{"compound": "Ca5MgSe6", "space_group": "P-62m", "method": "DFT-r2SCAN", "ΔHf [eV per atom]": -2.0}
{"compound": "Au4Ag2Cd3", "space_group": "C2/m, no. 12", "system": "-2.4% biaxial strain in the (010) plane", "method": "optB88-vdW", "volume [Å^3/atom]": 19}
{"compound": "C2I4O2Pt2", "space_group": "C2/c, no. 15", "system": "+1.6% biaxial strain in the (010) plane", "method": "HSE06+D3(BJ)", "remark": "doubtful", "directional harmonic mean hole mass ⟨1/mh*⟩⁻¹ [m_0]": 1.731}
{"compound": "ordered In0.8Ga0.2N", "space_group": "I4/m, no. 87", "system": "+1.6% uniaxial strain along [100]", "method": "LAK", "calculated Eg^dir [eV]": 1.784, "lab value": "In0.8Ga0.2N (alloy, P63mc): band gap 0.98 eV (film, 10 K, photoluminescence)"}
{"compound": "Ga7AlTe2Se6", "space_group": "P3m1", "system": "at 6 GPa", "method": "HSE06+D3", "volume [Å^3/atom]": 23}
{"compound": "Ti4CoCu3", "space_group": "I4mm, no. 107", "system": "+0.8% biaxial strain in the (001) plane", "method": "DFT-r2SCAN", "near-Fermi-level density of states (DOS, window half-width ≈ 0.2 eV) [states/eV per atom]": 0.826, "energy relative to the unstrained structure [meV per atom]": 0.918, "mean in-plane stress σ∥ (positive = tensile) [GPa]": 1.208}
{"compound": "GaAl4P2As3", "space_group": "I-4m2", "method": "MACE-MPA-0 (machine-learned potential)", "ΔHf [eV per atom]": -0.5}
{"compound": "Li5HCl4", "space_group": "I4/mmm, no. 139", "system": "-1% uniaxial strain along [110]", "method": "DFT-PBEsol", "volume [Å^3/atom]": 15}
{"compound": "ordered In0.4Ga0.4Al0.2Sb", "space_group": "C222, no. 21", "method": "DFT (LDA)", "remark": "doubtful: it includes the strain energy of another functional's geometry", "ΔHf [eV per atom]": -0.1}
{"compound": "ZrTaMo2S8", "space_group": "Pmm2", "method": "rev-vdW-DF2", "volume [Å^3/atom]": 19}
{"compound": "CrSbF6", "space_group": "R-3, no. 148", "method": "SevenNet-l3i5 (machine-learned potential)", "remark": "without LO-TO splitting", "top zone-centre optical mode [cm^-1]": 520}
{"compound": "ordered Hg0.5Zn0.5S0.5Se0.5", "space_group": "R3m, no. 160", "system": "+3% biaxial strain in the (0001) plane, other dimensions held", "method": "PBE0", "calculated Eg^dir [eV]": 1.373}
{"compound": "RhTi7", "space_group": "Fm-3m, no. 225", "method": "DFT-r2SCAN", "volume [Å^3/atom]": 17}
{"compound": "AuAl", "space_group": "P21/m, no. 11", "method": "DFT-r2SCAN", "volume [Å^3/atom]": 17}
{"compound": "ScHfAu4Si2", "space_group": "Amm2", "system": "-0.8% biaxial strain in the (001) plane", "method": "DFT-r2SCAN", "volume [Å^3/atom]": 17}
{"compound": "PtRhNiAl3", "space_group": "P4mm, no. 99", "method": "DFT-PBEsol", "volume [Å^3/atom]": 13}
{"compound": "MnPd5", "space_group": "Amm2, no. 38", "method": "DFT-r2SCAN", "magnetic moment per atom [μB per atom]": 0.0}
{"compound": "Hf2NbCo9", "space_group": "R-3m", "system": "on the lattice of Hf2ZrCo9", "method": "DFT-r2SCAN", "mean distance to the closest neighbouring atom [Å]": 2.432, "Nb-site bond length averaged over the 20 nearest neighbours [Å]": 2.958}
{"compound": "In2AsP", "space_group": "P4/mmm", "method": "DFT-r2SCAN", "near-Fermi-level density of states (DOS, window half-width ≈ 0.2 eV) [states/eV per atom]": 0.556}
{"compound": "Cu2PtAl3", "space_group": "P4/mmm, no. 123", "method": "SevenNet-l3i5 (machine-learned potential)", "wavenumber of the lowest-lying optical phonon at the Brillouin zone centre (negative if imaginary) [cm^-1]": 55.31}
{"compound": "Fe3N", "space_group": "P6322, no. 182", "system": "spins up-up-down-down", "method": "AM05", "magnetic moment per atom [μB per atom]": 0.0, "lab value": "Fe3N (ε, P6322): saturation moment per atom 1.5 μB"}
{"compound": "Sn2TiPbO6", "space_group": "P4mm, no. 99", "method": "DFT-PBEsol", "ΔHf [eV per atom]": -1.9}
{"compound": "NbV4Ni", "space_group": "F-43m", "method": "r²SCAN+rVV10", "calculated bandgap [eV]": 0.0}
{"compound": "SrFeCr2O8", "space_group": "P-3m1, no. 164", "system": "+1% uniaxial strain along [11-20]", "method": "DFT (LDA)", "magnetic moment per atom [μB per atom]": 0.3}